Simulation summary

ordered TiPtGe0.5Si0.5 in R3m, No. 160 was studied in DFT-HSE06, where its computed widest band gap in the vicinity of the Fermi level equals 1.673 eV and its computed energy gap between occupied and unoccupied states equals 1.673 eV.

chalcopyrite copper gallium selenide was studied in DFT (LDA), where its enthalpy of formation equals -0.4 eV atom⁻¹. Experiment gives CuGaSe2 (I-42d) a formation enthalpy of -316.6 kJ/mol.

the alpha-tungsten diphosphide (100) surface (11.1 Å thick film) was studied in MACE-MPA-0 (machine-learned potential), where its γ_surf equals 1.6 J m-2.

Within DFT-PBEsol, YScP2O8 in I-4m2 is found to have an incompressibility of 153 GPa.

Within DFT-PBE, Hf2TiN3 in P-3m1, No. 164 is found to have an enthalpy of formation of -1.7 eV atom⁻¹.

Al substituting for Li in LiBa3N in P63/mmc (1 in 6) was studied in DFT-r2SCAN, where its DOS near E_F (about ±0.4 eV) equals 0.722 states/eV per atom.

Within DFT-r2SCAN, the ordered In0.5Al0.5BSb2 (010) surface in Cm, No. 8 (6.1 Å thick film) is found to have a CBM depth below vacuum of 3.9 eV.

Within Stillinger-Weber (force field), ordered Cd0.5Hg0.5Te0.25S0.25Se0.5 in Pm, No. 6 is found to have an average volume per atom of 29 Å^3/atom.

Within DFT-PBEsol, the ordered Ta0.5Nb0.5Ru (110) surface in P4/mmm, No. 123 (8.6 Å thick film) is found to have a γ_surf of 2.6 J m-2.

Within PBEsol+D3, the tetragonal rutile stannic oxide (001) surface (8.0 Å thick film) is found to have a CBM depth below vacuum of 5.8 eV. Measurements on SnO2 (P42/mnm) find an electron affinity of 4.5 eV.

the tetragonal caesium bifluoride (100) surface (6.1 Å thick film) was studied in HSE06@PBE, where its CBM depth below vacuum equals 1.0 eV.

β-FeB in Pnma was studied in DFT-PBE, where its DOS near E_F (about ±0.2 eV) equals 0.783 states/eV per atom, its spin polarization P close to the Fermi level equals -72.82 % and its maximum atom-resolved spin moment equals 1.186 Bohr magnetons. When it is measured, the ordered moment is 1.1 μB (for Fe, 4 K, magnetisation).

Within DFT-PBE, neutral V_{S} (next to 3 Hg and 1 Zn) in ordered Hg0.5Zn0.5S in Cm, No. 8 ((10-10) biaxial strain ε = +0.5% (indexed on the ordered crystal's axes), 32 atoms per cell, elemental reference states) (remark: doubtful: it includes the strain energy of another functional's geometry) is found to have a defect formation energy of 0.3 eV.

HfPtSi2 in Pmn21, No. 31 was studied in MACE-MPA-0 (machine-learned potential), where its incompressibility equals 156 GPa.

Within DFT-r2SCAN, TiNiSi2 in Pmn21 is found to have a computed band-gap energy of 0.0 eV.

A two-dimensional (2D) nanosheet of CoMoS2Se2 in Cm, No. 8 (layer number N = 1) was studied in rev-vdW-DF2, where its DOS near E_F (about ±0.2 eV) equals 0.593 states/eV per atom, its spin polarization P close to the Fermi level equals 44.74 % and its maximum atom-resolved spin moment equals 0.683 Bohr magnetons.

Within HSE06@PBE, the ordered Hg0.5Mg0.5Te (11-20) surface in R3m, No. 160 (6.9 Å thick film) is found to have a computed band-gap energy of 2.0 eV.

Within DFT-r2SCAN, Se_{Te} in antifluorite rubidium telluride (site fraction 1/8) is found to have a unit-cell parameter a of 8.496 angstrom, a ⟨d⟩ from the doped site to its 8 NNs of 3.573 angstrom and a relative change in mean atomic volume of -2.063 %.

Within DFT-PBEsol, the TiRuO4 (100) surface in Cmmm, No. 65 (9.7 Å thick film) is found to have a work function Φ of 5.8 eV.

A two-dimensional (2D) nanosheet of Bi3SbSeTe5 was studied in DFT-PBEsol (remark: doubtful), where its valence band maximum below the vacuum level equals 5.4 eV.

Within DFT-r2SCAN, ordered PdSi0.5Ge0.5 in P21, No. 4 (remark: doubtful: it includes the strain energy of another functional's geometry) is found to have an enthalpy of formation of -0.3 eV atom⁻¹.

the HfPtSi (110) surface in Pnma, No. 62 (6.7 Å thick film) was studied in DFT-PBEsol, where its γ_surf equals 2.4 J m-2.

Sc_{Mo} in ordered W0.5Mo0.5Te2 in P-6m2, No. 187 (site fraction 1/4) was studied in rev-vdW-DF2 (remark: doubtful), where its ΔE_sub equals -0.4 eV.

Within DFT-PBEsol, the Ti3Nb2N5 (001) surface in Immm, No. 71 (15.2 Å thick film) is found to have a work function Φ of 3.5 eV.